Calculated properties

DFT (PBEsol) predicts that Ag2SCl6 in C2/m has a mean electronic relative permittivity of 5.684 and a long-wavelength refractive index (mean over directions) of 2.384. r2SCAN meta-GGA predicts that hexagonal gallium(III) nitride (uniaxial strain ∥ [1-100]: +2.4%, transverse dimensions constant) has a mean distance to the nearest neighbour of 1.964 Å, a shortest distance from N to its first shell of neighbours of 1.964 Å and a longest distance from N to its first shell of neighbours of 1.973 Å. PET-OMAD-S+D3(BJ) (machine-learned potential) predicts that Zn3InAlS6 in R3m has a lowest optical phonon at the zone centre (negative if imaginary) of 30.98 cm⁻¹. r2SCAN meta-GGA predicts that Mg5Se3Te2 in R3m, rhombohedral has a density of 3.497 g/cm³, a mean distance to the nearest neighbour of 2.618 Å, a lattice constant a of 4.347 Å, a lattice constant c of 53.41 Å and a mean distance from the Mg site to its 4 nearest neighbours of 2.668 Å. DFT-LDA gives LaZn3Ga in I4mm, tetragonal a calculated band gap of 0.0 eV. DFT-LDA gives aluminum trichloride in R-3, rhombohedral (pressurized to 4.5 GPa) a calculated band gap of 5.1 eV. HSE06 hybrid DFT gives AgZnAlSe3 in Cm, monoclinic (remark: without LO-TO splitting) a highest zone-center phonon frequency of 388 cm⁻¹. r2SCAN meta-GGA predicts that AuZn3 in Pm-3m, cubic has a lowest optical phonon at the zone centre (negative if imaginary) of 79.58 cm⁻¹. DFT (PBEsol) gives Ta2NbV3 in R-3m, rhombohedral a formation energy of 0.0 eV per atom. PET-OMAD-S (machine-learned potential) gives Ga5Al3Sb2As6 in Amm2 a longitudinal speed of sound in a polycrystal of 4.709 km/s, a transverse speed of sound in a polycrystal of 2.688 km/s and an elastic Debye temperature of 307.6 K. TM predicts that ScSI in R-3m, rhombohedral has a mean electron effective mass of 2.28 electron masses. r2SCAN meta-GGA gives Mg2ZrTi in P4mm, tetragonal a resistivity from phonons at 300 K (in the basal plane) of 21.03 μΩ cm, a resistivity from phonons at 300 K (along c) of 42.45 μΩ cm, an electron-phonon coupling constant λ of 0.340 and an electrons' mean free path at 300 K of 10.47 nm. r2SCAN meta-GGA predicts that NbMnIrNi in Pmmm has a net magnetic moment of 0.7 μB per atom. HSE06 hybrid DFT predicts that TaTi2Ni6Al3 in Immm, orthorhombic has a calculated band gap of 0.0 eV. r2SCAN meta-GGA gives tetragonal strontium stannate a formation energy of -2.5 eV per atom. RPA@r2SCAN gives CoRhF6 in R-3, rhombohedral (remark: doubtful: it includes the strain energy of another functional's geometry) a formation energy of -1.8 eV per atom. r2SCAN meta-GGA gives 6H-zinc(II) sulfide in P63mc, hexagonal (remark: without LO-TO splitting) a highest zone-center phonon frequency of 341 cm⁻¹. In the lab, ZnS (F-43m) shows a highest zone-centre phonon of 278 cm⁻¹ (at 16 K, by Raman scattering). r2SCAN+D3(BJ) predicts that Ca2GaSbO6 in I4/m, tetragonal has a volume of 11 Å³ per atom. r2SCAN meta-GGA gives Pb3GeTe8 in P422 (remark: doubtful: the cell and its end members may not have kept one structure) an energy of mixing from PbTe2 and GeTe2 in the I4/mcm structure of 8.060 meV/atom. r2SCAN meta-GGA predicts that La3YSb4 in Cmmm, orthorhombic has a formation energy of -1.5 eV per atom. r2SCAN+rVV10 gives AgAuS in P21/m, monoclinic ((100) in-plane biaxial strain of +1%) a volume of 22 Å³ per atom. DFT (PBEsol) predicts that YAuIn in P-62m, hexagonal (remark: without LO-TO splitting) has a highest zone-center phonon frequency of 172 cm⁻¹. DFT-LDA gives NbV3O10 in P1, triclinic (remark: doubtful) a hole mass (harmonic mean over directions) of 6.404 m_e. r2SCAN meta-GGA predicts that Sr5CaAg4Hg2 in C2/m (on the lattice of Sr5CaAg4Zn2) has a lowest optical phonon at the zone centre (negative if imaginary) of 30.80 cm⁻¹.